Ni5Al in Cmmm, -4.5% uniaxial strain along [001], other dimensions held
functional: MACE-MPA-0 (machine-learned potential)
E_strain: 17.57 meV per atom
uniaxial stress (tension positive): -11.86 GPa

Ca₄PSbO in I4mm
functional: mBEEF
hole effective mass mh* harmonically averaged over directions: 0.409 m_0

Ag₂BaS₂ in I4₁/amd
functional: r2SCAN
mean atomic volume: 27 Å3/atom
experiment: Ag2BaS2 (P-3m1): volume 23.97 Å³/atom (diffraction)

MnSnF6 in P-1
functional: r2SCAN
maximum atom-resolved spin moment: 4.427 Bohr magnetons

Ga₂ScYN₄ in P4/mmm
functional: rVV10
mean atomic volume: 12 Å3/atom

Heusler GaRu₂Nb
functional: optPBE-vdW
density of electronic states g(E) within roughly 0.4 eV on either side of the Fermi level: 0.149 states/eV per atom

Cs2RbPF6 in Fm-3m
functional: LDA
mean high-frequency relative permittivity: 2.578
n_avg (long-wavelength limit, mean over directions): 1.606
linear birefringence (e-ray index minus o-ray index): 0.000
softest optical mode frequency at q = 0 (negative if unstable): -98.09 cm-1

Zn₃Cu₂Sc₃ in P6̄2m
functional: r2SCAN+SOC
density of electronic states g(E) within roughly 0.2 eV on either side of the Fermi level: 0.770 states/eV per atom

aluminium monoxycarbide in P4̄m2, (001) in-plane biaxial strain of +2%
functional: HSE06
calculated band gap Eg: 2.3 eV

ZrTe₂Cl₂ in C2/m
functional: r2SCAN+D3(BJ)
average nearest-neighbor distance for tellurium atoms: 2.743 Å

SnCs₂Cl₂Br₂ in I4/mmm
functional: rSCAN
remark: doubtful: it includes the strain energy of another functional's geometry
E_form: -1.7 eV atom⁻¹

Al₂AuAgLa₈ in I4/mmm
functional: PET-OMat-S (machine-learned potential)
remark: doubtful: the cell and its end members may not have kept one structure
mixing energy relative to La₄AgAl and La₄AuAl in the P4/mmm structure: -0.426 meV per atom

AlB2-type HfB2 in P6/mmm
functional: rVV10
calculated band gap Eg: 0.0 eV
experiment: band gap 0 eV (a metal, no gap)

Ta in Im-3m, -1.2% uniaxial strain along [111]
functional: r2SCAN
mean atomic volume: 18 Å3/atom
experiment: unstrained Ta (Im-3m): volume 18.06 Å³/atom (diffraction)

MgP₃ in R3̄m
functional: HSEsol
density of electronic states g(E) within roughly 0.2 eV on either side of the Fermi level: 0.219 states/eV per atom

Al₃Ga₂InAs₆ in P3m1
functional: PET-OMAD-S+D3(BJ) (machine-learned potential)
softest optical mode frequency at q = 0 (negative if unstable): 30.57 cm-1

CaMg₂BN₃ in P6₃/mmc, (0001) in-plane biaxial strain of -0.5%
functional: LAK
E_strain: 0.457 meV per atom
average in-plane stress (tensile positive): -0.944 GPa

Zn5S2SeTe2 in Cm, +2% biaxial strain in the (001) plane, other dimensions held
functional: PBEsol
remark: without LO-TO splitting
ω_max(Γ): 293 cm-1

PbWF6 in Fm-3m
functional: rSCAN
remark: doubtful: the average over energy may be far from the value at the Fermi level itself, and can even change the other way
density of electronic states g(E) within roughly 0.2 eV on either side of the Fermi level: 1.990 states/eV per atom

wurtzite magnesium selenide in P6₃mc
functional: SOGGA11-X
calculated minimum direct band gap: 5.530 eV
experiment: MgSe (zinc blende, F-43m): band gap 4.05 eV (300 K)

Al₂AuZr in P4/mmm
functional: PET-OMAD-S (machine-learned potential)
elastic constant C44: 73.07 GPa
Poisson's ratio from the Hill-averaged bulk and shear moduli: 0.282
longitudinal sound speed in the polycrystalline material: 4.905 km s⁻¹
transverse elastic wave velocity in the polycrystal: 2.702 km s⁻¹
θD from elastic constants: 347.8 K

AlAuTa₂ in I4/mmm
functional: SevenNet-l3i5 (machine-learned potential)
E_form: -0.2 eV atom⁻¹

GaIn₄N₅ in R3̄m
functional: HSE06
softest optical mode frequency at q = 0 (negative if unstable): 75.27 cm-1

Mg₄SeTe₃ in I4̄2m, (001) in-plane biaxial strain of +1.6%, no out-of-plane cell relaxation
functional: GW (G0W0 from PBE)
calculated band gap Eg: 3.4 eV

Ba2Li in I4/mcm
functional: LDA
E_form: 0.0 eV atom⁻¹

SrSn2Se3 in P-3m1
functional: PBEsol
VRH shear modulus G: 28.81 GPa
E_Hill: 72.98 GPa
elastic constant C11: 87.26 GPa
elastic constant C12: 26.49 GPa
elastic constant C13: 41.04 GPa

CdBa₂TeO₆ in R3̄, (0001) in-plane biaxial strain of +1.2%
functional: DD-RSH-CAM
calculated minimum direct band gap: 4.176 eV
experiment: unstrained CdBa2TeO6 (I4/m): band gap 3.3 eV (powder, diffuse reflectance)

Zn₂OS in I4̄2d, (100) in-plane biaxial strain of -2.4%
functional: BEEF-vdW
mean atomic volume: 16 Å3/atom

BiLiNa₃Cs₂As in Pm
functional: HSE06
crystal density: 3.617 g/cc
avg. NN distance rNN: 3.134 Å
a-axis length: 7.464 Å
b-axis length: 5.183 Å
c-axis lattice parameter: 7.425 Å
lattice angle β of the conventional cell: 91.00 deg

Pd2PtSn in P4/mmm, -1.5% biaxial strain in the (001) plane
functional: HSE06
remark: without LO-TO splitting
ω_max(Γ): 210 cm-1

Mg₂NaRbAs₂ in P4mm
functional: vdW-DF2
mean atomic volume: 29 Å3/atom

PtIrLa in Imma, keeping the LaIrNi lattice
functional: r2SCAN+rVV10
density of electronic states g(E) within roughly 0.2 eV on either side of the Fermi level: 0.579 states/eV per atom